Calculated properties

Zn3SSe2 (space group P4/nmm) / HSE06 / calculated band gap 2.8 eV
CuGaO2 (copper gallium oxide) (space group No. 107) / PBE+D3(BJ) / calculated band gap 0.0 eV [measured: CuGaO2 (delafossite): optical gap 3.6 eV (direct absorption edge)]
hexagonal lanthanum chloride, at a pressure of 6 GPa / PBE0@PBE / calculated band gap 7.5 eV [measured: LaCl3 (P63/m) at ambient pressure: band gap 7.0 eV]
gamma-silicon nitride (space group No. 227) / HSE06@PBE / calculated band gap 4.7 eV [measured: band gap 4.8 eV (c (cubic))]
SnO2 (tin dioxide) (space group No. 154) / PBE / calculated band gap 1.8 eV [measured: SnO2 (P42/mnm): band gap 3.6 eV (300 K, optical)]
ZnO (zinc oxide), free-standing 2D crystal / HSE06 / calculated band gap 2.2 eV
AlBN2 (space group No. 156), under biaxial strain of +1.5% in the (0001) plane / HSE06@PBE / calculated band gap 5.1 eV
Ti3Pt3GeSi2 (space group P-6) / PBE / calculated band gap 0.0 eV
cubic double perovskite Ba2BiSbO6, under uniaxial strain of -2% in the [111] direction / PBE / calculated band gap 1.6 eV
PbSnO3 (space group Amm2), +2.25% biaxial strain in the (010) plane / HSE06 / calculated band gap 1.9 eV [measured: unstrained PbSnO3 (Fd-3m): band gap 2.8 eV (powder, UV-vis diffuse reflectance)]
WSSe (space group R3m) / r2SCAN+rVV10 / calculated band gap 0.9 eV [measured: WSSe (R3m): optical gap 1.77 eV (film, 1 layer, 295 K, micro-photoluminescence peak)]
In4P2AsSb (space group No. 8) / WC / calculated band gap 0.0 eV
SiO2 (space group P6222) / HSE06@PBE / calculated band gap 7.5 eV [measured: SiO2 (quartz, P3121): band gap 9.0 eV (approximate)]
Si3Ge2Sn (space group No. 156), under biaxial strain of +3.6% in the (0001) plane / PBE / calculated band gap 0.0 eV
TiIn (space group No. 123), under uniaxial strain of +1.5% in the [100] direction, other dimensions fixed / LAK / calculated band gap 0.0 eV
SiGe3 (space group No. 115) / HSE06 / calculated band gap 1.0 eV